Computed values

formula, space group, case, lab value, theory, cell volume per atom [Å³/atom]
SrPb5Te6, C2/m, -, -, r2SCAN meta-GGA, 35.5
tetragonal GaNb₄Si, I422, -, -, r2SCAN meta-GGA, 16.7
cubic LiPZn, F4̄3m, at 9 GPa, LiPZn (F-43m) at ambient pressure: volume = 16.08 Å³/atom (diffraction), r2SCAN meta-GGA, 13.9
rhombohedral Al₂In₃N₂P₃, R3m, -, -, DFT (PBEsol), 19.1
MgZnO2, P-3m1, at 10 GPa, -, vdW-DF-cx, 9.2
rhombohedral CsI₆In₂La, R3, under biaxial strain of +1.6% in the (0001) plane, -, DFT-LDA, 45.7
rhombohedral AlZn₃, R3̄m, -, -, r2SCAN meta-GGA, 14.9
monoclinic Ge₇Si, Cm, -, -, DFT (PBEsol), 22.4